{"formula": "rhombohedral MnPbO3", "sg": "R-3", "xc": "r2SCAN meta-GGA", "cell volume per atom [Å³/atom]": 15.8}
{"formula": "trigonal CsScCdBr6", "sg": "P312", "xc": "MACE-MPA-0 (machine-learned potential)", "cell volume per atom [Å³/atom]": 41.4}
{"formula": "trigonal Ga3Al2BP6", "sg": "P3m1", "xc": "DFT (PBEsol)", "cell volume per atom [Å³/atom]": 18.8}
{"formula": "tetragonal Na2ZnSiS4", "sg": "I-4", "xc": "PET-OMAD-S (machine-learned potential)", "cell volume per atom [Å³/atom]": 21.7}
{"formula": "wolframite-type NiMoO4", "case": "+2.4% uniaxial strain along [100]", "xc": "PET-OMat-S (machine-learned potential)", "remark": "not the ground state", "cell volume per atom [Å³/atom]": 11.0}
{"formula": "rhombohedral CsAsF6", "sg": "R-3m", "xc": "DFT (PBEsol)", "remark": "doubtful", "cell volume per atom [Å³/atom]": 18.2}
{"formula": "tetragonal Hf2ZrCu", "sg": "P4/mmm", "xc": "DFT-LDA", "cell volume per atom [Å³/atom]": 18.4}
{"formula": "NiSi2", "sg": "Fm-3m", "case": "+2.25% biaxial strain in the (110) plane", "xc": "r2SCAN meta-GGA", "cell volume per atom [Å³/atom]": 13.4, "experiment": "unstrained NiSi2 (Fm-3m): volume = 13.17 Å³/atom (diffraction)"}